Compound, Symmetry, System, Theory, Result, lab value
SbGaSe2Te, Cm, -, r2SCAN+D3(BJ), lattice constant a 20.15 Å; lattice constant b 3.867 Å; lattice constant c 6.986 Å; density 5.918 g/cm³; mean distance to the nearest neighbour 2.658 Å; β of the conventional cell 100.4 °, -
Fe₄Y₂Si₃Ge, "Amm2, orthorhombic", -1.2% (001) biaxial strain, r2SCAN, lattice constant a 5.544 Å; lattice constant b 5.541 Å; lattice constant c 9.632 Å; density 6.264 g/cm³; mean distance to the nearest neighbour 2.398 Å; shortest distance from Si to its first shell of neighbours 2.225 Å, -
CuBaBSe₃, "C2/m, monoclinic", 4 GPa, HSE06, lattice constant a 11.46 Å; lattice constant b 6.777 Å; lattice constant c 7.907 Å; density 5.515 g/cm³; mean distance to the nearest neighbour 2.213 Å; shortest distance from Ba to its first shell of neighbours 3.239 Å, -
Al₂Ga₄N₄SbP, "Cm, monoclinic", -, r2SCAN, lattice constant a 5.994 Å; lattice constant b 10.38 Å; lattice constant c 5.987 Å; density 5.121 g/cm³; mean distance to the nearest neighbour 2.021 Å; β of the conventional cell 109.4 °, -
InHg₂AgS₄, "I4̄2m, tetragonal", +1% uniaxial deformation along [001], r2SCAN, lattice constant a 5.885 Å; lattice constant c 11.71 Å; density 6.158 g/cm³; mean distance to the nearest neighbour 2.515 Å; shortest distance from In to its first shell of neighbours 2.485 Å; longest distance from In to its first shell of neighbours 2.485 Å, -
Al₄TaTi₃, "C2/m, monoclinic", -, r2SCAN, lattice constant a 9.907 Å; lattice constant b 5.624 Å; lattice constant c 4.956 Å; density 5.565 g/cm³; mean distance to the nearest neighbour 2.806 Å; β of the conventional cell 110.8 °, -
Au₄ScZr₃, "I4mm, tetragonal", -, r2SCAN, lattice constant a 5.017 Å; lattice constant c 12.64 Å; density 11.55 g/cm³; mean distance to the nearest neighbour 2.857 Å, -
PdIrBaO₆, "P312, trigonal", -2.4% (0001) biaxial strain, r2SCAN, lattice constant a 5.103 Å; lattice constant c 5.921 Å; density 6.615 g/cm³; mean distance to the nearest neighbour 2.012 Å; shortest distance from Pd to its first shell of neighbours 1.982 Å; longest distance from Pd to its first shell of neighbours 1.982 Å, -
In₂NiAgAu₂, "C2, monoclinic", +1% (010) biaxial strain, r2SCAN, lattice constant a 9.078 Å; lattice constant b 5.260 Å; lattice constant c 5.375 Å; density 11.86 g/cm³; mean distance to the nearest neighbour 2.648 Å; shortest distance from Au to its first shell of neighbours 2.604 Å, -
AlB2P2As, Imm2, -, HSE06, lattice constant a 3.414 Å; lattice constant b 3.437 Å; lattice constant c 15.22 Å; density 3.449 g/cm³; mean distance to the nearest neighbour 2.079 Å; shortest distance from P to its first shell of neighbours 2.021 Å, -
Al₃CuRu₂, "P2/m, monoclinic", -, r2SCAN, lattice constant a 4.128 Å; lattice constant b 3.051 Å; lattice constant c 6.574 Å; density 7.319 g/cm³; mean distance to the nearest neighbour 2.537 Å; mean distance from Cu to its 14 nearest neighbours 2.744 Å, -
GaGeS, "R3̄m, rhombohedral", -, rev-vdW-DF2, lattice constant a 3.801 Å; lattice constant c 32.52 Å; density 4.271 g/cm³; mean distance to the nearest neighbour 2.396 Å, -
Al₃InAsSb₃, "Cm, monoclinic", +3% (001) biaxial strain, HSE06, lattice constant a 14.80 Å; lattice constant b 4.470 Å; lattice constant c 7.389 Å; density 4.410 g/cm³; mean distance to the nearest neighbour 2.633 Å; shortest distance from In to its first shell of neighbours 2.786 Å, -
AlZnMgCa, "F4̄3m, cubic", 4.5 GPa, r2SCAN, lattice constant a 6.772 Å; density 3.352 g/cm³; mean distance to the nearest neighbour 2.932 Å; shortest distance from Zn to its first shell of neighbours 2.932 Å; longest distance from Zn to its first shell of neighbours 2.932 Å; change in volume -7.926 %, -
ordered Cs₀.₆Li₀.₄Br, "Imm2, orthorhombic", -, r2SCAN, lattice constant a 4.398 Å; lattice constant b 25.32 Å; lattice constant c 6.161 Å; density 3.931 g/cm³; mean distance to the nearest neighbour 2.992 Å, -
Ruddlesden-Popper Zn₂K₃F₇, -, -, r2SCAN, lattice constant a 4.050 Å; lattice constant c 21.09 Å; density 3.659 g/cm³; mean distance to the nearest neighbour 2.186 Å, "a = 4.063, c = 21.22 Å (Sr3Ti2O7 type)"
Ti₃S₂Se₃Te, "P3m1, trigonal", -, r2SCAN+rVV10, lattice constant a 3.529 Å; lattice constant c 18.31 Å; density 4.811 g/cm³; mean distance to the nearest neighbour 2.514 Å; shortest distance from Ti to its first shell of neighbours 2.422 Å; longest distance from Ti to its first shell of neighbours 2.768 Å, -
ordered AlP₀.₅As₀.₅, "P4̄m2, tetragonal", -, r2SCAN, lattice constant a 3.942 Å; lattice constant c 11.14 Å; density 3.067 g/cm³; mean distance to the nearest neighbour 2.406 Å; shortest distance from Al to its first shell of neighbours 2.385 Å; longest distance from Al to its first shell of neighbours 2.442 Å, -
Li₃N, "Pm3̄m, cubic", -, r2SCAN, lattice constant a 3.865 Å; density 1.001 g/cm³; mean distance to the nearest neighbour 1.933 Å; shortest distance from N to its first shell of neighbours 1.933 Å; longest distance from N to its first shell of neighbours 1.933 Å, Li3N (phase not stated): density 1.27 g/cm³ (hexagonal)
ordered Hf₀.₅Zr₀.₅O₂, "Pmn2₁, orthorhombic", +3% uniaxial deformation along [100], r2SCAN, lattice constant a 3.433 Å; lattice constant b 5.519 Å; lattice constant c 6.442 Å; density 9.080 g/cm³; mean distance to the nearest neighbour 2.121 Å; shortest distance from Hf to its first shell of neighbours 2.097 Å, -
ordered PtS₀.₇₅Se₁.₂₅, "P3m1, trigonal", +3% (0001) biaxial strain, r2SCAN+D3(BJ), lattice constant a 3.771 Å; lattice constant c 19.41 Å; density 8.831 g/cm³; mean distance to the nearest neighbour 2.486 Å; shortest distance from S to its first shell of neighbours 2.455 Å; longest distance from S to its first shell of neighbours 2.457 Å, -
LaKO₂, "R3̄m, rhombohedral", -, PBEsol, lattice constant a 3.691 Å; lattice constant c 18.50 Å; density 4.794 g/cm³; mean distance to the nearest neighbour 2.543 Å; shortest distance from O to its first shell of neighbours 2.440 Å; longest distance from O to its first shell of neighbours 2.440 Å, "a = 3.7, c = 18.71 Å (diffraction), density 4.72 g/cm³ (α-NaFeO2 type, X-ray density)"
In3SbSe2, Fmmm, -, r2SCAN, lattice constant a 5.989 Å; lattice constant b 5.993 Å; lattice constant c 17.52 Å; density 6.593 g/cm³; mean distance to the nearest neighbour 2.845 Å; mean distance from Se to its 6 nearest neighbours 2.962 Å, -
HgCd₂MgTe₄, "Pm, monoclinic", 6 GPa, HSE06, lattice constant a 7.624 Å; lattice constant b 4.473 Å; lattice constant c 7.630 Å; density 6.469 g/cm³; mean distance to the nearest neighbour 2.700 Å; shortest distance from Hg to its first shell of neighbours 2.719 Å, -
B₃N₂As, "I4̄m2, tetragonal", -, r2SCAN, lattice constant a 2.846 Å; lattice constant c 12.15 Å; density 4.571 g/cm³; mean distance to the nearest neighbour 1.707 Å; shortest distance from N to its first shell of neighbours 1.657 Å; longest distance from N to its first shell of neighbours 1.659 Å, -
IrLaSb₂, "P4/nmm, tetragonal", -, r2SCAN, lattice constant a 4.346 Å; lattice constant c 10.61 Å; density 9.521 g/cm³; mean distance to the nearest neighbour 2.919 Å, -
VNi, P21/m, -, r2SCAN, lattice constant a 2.479 Å; lattice constant b 4.148 Å; lattice constant c 4.535 Å; density 7.821 g/cm³; mean distance to the nearest neighbour 2.441 Å; β of the conventional cell 93.22 °, -
MgHgSn2P4, I-4, -0.8% uniaxial strain along [001], HSE06, lattice constant a 5.920 Å; lattice constant c 11.44 Å; density 4.856 g/cm³; mean distance to the nearest neighbour 2.525 Å; shortest distance from Hg to its first shell of neighbours 2.572 Å; longest distance from Hg to its first shell of neighbours 2.572 Å, -
RuLaK₂O₆, "Fm3̄m, cubic", -, r2SCAN, lattice constant a 8.489 Å; density 4.498 g/cm³; mean distance to the nearest neighbour 2.153 Å, -
Au₅V, "P2/m, monoclinic", +1.5% (001) biaxial strain, r2SCAN, lattice constant a 4.239 Å; lattice constant b 4.096 Å; lattice constant c 6.355 Å; density 16.52 g/cm³; mean distance to the nearest neighbour 2.832 Å; shortest distance from V to its first shell of neighbours 2.832 Å, -
rock-salt SrSe, -, -, r2SCAN, lattice constant a 6.278 Å; density 4.473 g/cm³; mean distance to the nearest neighbour 3.139 Å; mean distance from Se to its 6 nearest neighbours 3.139 Å, "a = 6.24 Å (NaCl type), density 4.54 g/cm³"
Ba₂Te₂SeS, "P1, triclinic", -, HSE06, lattice constant a 5.182 Å; lattice constant b 5.666 Å; lattice constant c 8.809 Å; density 4.808 g/cm³; mean distance to the nearest neighbour 2.795 Å; shortest distance from Ba to its first shell of neighbours 3.302 Å, -